Benchmark for KDyP4O12 (C2/c)

Volume
- calculated, r2SCAN: 13 Å³/atom
- experiment: 13.05 Å³/atom (diffraction)